Simulation summary

Within DFT-PBEsol, the (001) surface of Ga6PdRu5 (No. 71) (12.7 Å thick film) is found to have a density of states within about 0.2 eV of the Fermi level of 0.910 states/eV per atom.
Within PET-OMat-S (machine-learned potential), Br_Se (site 2 of 5) in Cd4Se5TeZn2 (No. 156) (1 out of 15) is found to have a substitution energy of 0.24 eV.
Within DFT (r2SCAN), a neutral S vacancy (site 1 of 2) in MgS (Pmmn) (72-atom cell) is found to have a mean outward shift of the defect site's first shell of neighbours of -0.222 Å and a largest shift of a host atom of 0.232 Å.
Within DFT-PBEsol, Sn_Ir in Ca5Ir3O12 (No. 189) (1 out of 6) is found to have a substitution energy of -2.27 eV.
The (010) surface of ordered In0.6Ga0.4As0.8Sb0.2 (No. 8) (6.4 Å thick film) was studied in vdW-DF3-opt2, where its ionization energy equals 5.08 eV.
Within DFT (r2SCAN), the (100) surface of Pt5W (No. 65) (7.8 Å thick film) is found to have a density of states within about 0.2 eV of the Fermi level of 0.807 states/eV per atom.
Nb2Cr3Co (R-3m) was studied in TM, where its density of states within about 0.4 eV of the Fermi level equals 1.338 states/eV per atom.
Within r2SCAN+D3(BJ)-ATM, the (10-11) surface of CHf2N4 (No. 164) (14.2 Å thick film) is found to have an ionization energy of 5.73 eV.
Mo_Sn in O4Sn2Ti (No. 135) (1 out of 8) was studied in DFT-PBEsol (remark: doubtful), where its substitution energy equals 2.77 eV.
Within hybrid DFT (HSE06), neutral Ge_Pd (site 2 of 3) in ordered SrPd2Ge1.5Si0.5 (No. 115) (30-atom supercell) is found to have a density of states within about 0.4 eV of the Fermi level of 0.351 states/eV per atom.
The (110) surface of In2Te (No. 12) (8.2 Å thick film) was studied in hybrid DFT (HSE06), where its electron affinity equals 4.15 eV.
Neutral V_Ga (site 2 of 2) in AlGa2In3P6 (No. 6) (24-atom supercell) was studied in DFT-PBEsol (remark: doubtful: the moment doesn't fit the electron count, so bands are partly filled on this k-mesh), where its net spin moment of the cell equals 0.806 μB and its largest spin moment on one atom equals 0.124 μB.
Within DFT-PBEsol, the (100) surface of AlZn7 (No. 139) (3.9 Å thick film) (remark: doubtful) is found to have a work function of 4.23 eV.
Within DFT (r2SCAN), a neutral Co interstitial in LaCoNi (P-6m2) (24-atom cell, from the pure elements) (remark: doubtful) is found to have a formation energy of 0.70 eV.
Neutral V_Ti in Co4IrRu2Ti (No. 12) (32-atom supercell) was studied in HSE12 (remark: doubtful: the cells may be in different spin or electronic states, so their differences needn't come from the stated change), where its net spin moment of the cell equals 37.09 μB.
IrMnSi2 (No. 12) was studied in r2SCAN+rVV10, where its density of states within about 0.4 eV of the Fermi level equals 0.195 states/eV per atom.
Bi3Se2Te2 (No. 12) was studied in hybrid DFT (HSE06), where its density of states within about 0.4 eV of the Fermi level equals 0.316 states/eV per atom, its shear modulus (Hill average) equals 9.15 GPa, its Young's modulus (Hill average) equals 24.56 GPa and its Poisson's ratio (Hill average) equals 0.342.
Within DFT-PBEsol, Hf3N6Sc2Y (No. 12) is found to have a density of states within about 0.4 eV of the Fermi level of 0.234 states/eV per atom, a shear modulus (Hill average) of 173.9 GPa, a Young's modulus (Hill average) of 419.0 GPa, a Poisson's ratio (Hill average) of 0.204, a longitudinal speed of sound in a polycrystal of 7.054 km/s and a transverse speed of sound in a polycrystal of 4.300 km/s.
The (100) surface of Ru2SnU2 (No. 127) (11.2 Å thick film) was studied in MACE-MPA-0 (machine-learned potential), where its surface energy equals 1.55 J/m2.
Neutral V_Ti (16-fold site) in Al6Ti7 (No. 166) (52-atom supercell) was studied in DFT (r2SCAN), where its mean outward shift of the defect site's first shell of neighbours equals 0.021 Å and its largest shift of a host atom equals 0.271 Å.
A vanadium-on-germanium substitution in orthorhombic GeN2Zn (1 out of 8) was studied in PET-OMat-S (machine-learned potential), where its substitution energy equals -0.88 eV.
Within DFT (r2SCAN), Au_Zn in wurtzite TeZn (1 out of 18) is found to have a calculated widest gap near the Fermi level of 1.578 eV and a calculated gap between filled and empty levels of 0.000 eV. Measurements on TeZn (P63mc) find a band gap of 2.3 eV (nanostructure, micro-photoluminescence of single nanowires at room temperature).
Within AM05, Zn_Ga (site 4 of 5) in AlGa5NP5 (No. 6) (1 out of 10) (remark: doubtful: it includes the strain energy of another functional's geometry) is found to have a substitution energy of 1.19 eV.
The (010) surface of Li2S (Pnma) (5.6 Å film) was studied in hybrid DFT (HSE06), where its surface energy equals 0.58 J/m2.